Computed values

Hf7SnO16 in P1 was studied in DFT-HSE06, where its computed least direct gap equals 4.99 eV and its computed band gap with spin-orbit coupling equals 4.99 eV.

Within DFT-r2SCAN, Sr7LaMnNb15O48 in P1 is found to have a density of 5.23 g/cm³, an energy above competing phases of 9 meV/atom and a cohesive energy of 6.61 eV/atom.

Ca3PbTi4O12 in R-3 was studied in DFT-r2SCAN, where its computed least direct gap equals 3.71 eV.

Within DFT-HSE06, Gd3Al4SiO11N in F222 is found to have a computed least direct gap of 3.85 eV and a computed band gap with spin-orbit coupling of 3.85 eV.

Within DFT-r2SCAN, Cs2Ga2O(BO3)2 in P-31c is found to have a net magnetic moment of 0.0 μB per atom.

Within r²SCAN+rVV10, Ba3RuO6 in P21/c is found to have a bulk modulus of 100 GPa.

Mg2Ni3Cu in R-3m was studied in DFT-r2SCAN, where its volume equals 13 Å³ per atom.

Ge3MoTe3O2F16 in C2 was studied in r²SCAN+D4, where its net magnetic moment equals 0.0 μB per atom.

Within DFT-r2SCAN, a (111)-oriented surface of Pd3B2 in Ia-3 is found to have a work function of 4.9 eV.

Within DFT-r2SCAN, a (01-12)-oriented surface of GdRu15RhGe15 in R3 is found to have a surface energy of 1.6 J/m².

The (101) surface of MgAl2SnN4 in P-421c was studied in DFT-r2SCAN, where its surface energy equals 2.4 J/m².

Ag7Po6 in Pmm2 was studied in DFT-r2SCAN, where its density equals 9.15 g/cm³, its cohesive energy equals 2.55 eV/atom and its states at Fermi level equals 0.27 per eV per atom.

indium monoselenide in P-3m1 was studied in r²SCAN+rVV10, where its bulk modulus equals 28 GPa. In experiments on InSe (3-layer polytype, R3m), the bulk modulus is 35 GPa (ultrasonic measurement).

Within G0W0 with spin-orbit coupling, corundum-type Mg4Nb2O9 is found to have a computed band gap of 6.1 eV.

Within DFT-r2SCAN, FeGaAlSe4 in I-4 is found to have a density of 4.54 g/cm³, an energy above competing phases of 15 meV/atom and a cohesive energy of 3.74 eV/atom.

Within r²SCAN+rVV10, a (110)-oriented surface of Rb8PdI6 in Pm-3m is found to have a surface energy of 0.2 J/m².

Within DFT-r2SCAN, a (0001)-oriented surface of MoSi2P4 in R3m is found to have a surface energy of 0.0 J/m².

Within DFT-HSE06, RaMgCl4 in I41/a is found to have a computed least direct gap of 6.51 eV and a computed band gap with spin-orbit coupling of 6.49 eV.

Within r²SCAN+U, CuTi16V7O40 in P-1 (remark: the magnetic order is undecided) is found to have a largest atomic moment of 2.02 μB, a magnetisation of 0.00 T and a lead of parallel spins over the best other order of -2 meV per magnetic atom.

Within DFT-r2SCAN, a (01-11)-oriented surface of BaMgO2 in P3121 is found to have a surface energy of 1.1 J/m².

Within DFT-r2SCAN, BaTi15C12S6 in P-31m is found to have a shear modulus of 76 GPa and a Young's modulus of 192 GPa.

Within r²SCAN+rVV10, a (100)-oriented surface of LiSn2O3(OH)3 in Cm is found to have a surface energy of 1.0 J/m².

Within rev-vdW-DF2, NH4Mo5S10·2NH3 in Pm is found to have a volume of 15 Å³ per atom.

Within r²SCAN+rVV10, Rb2Zr3Pd9P7 in P-6 is found to have a bulk modulus of 114 GPa.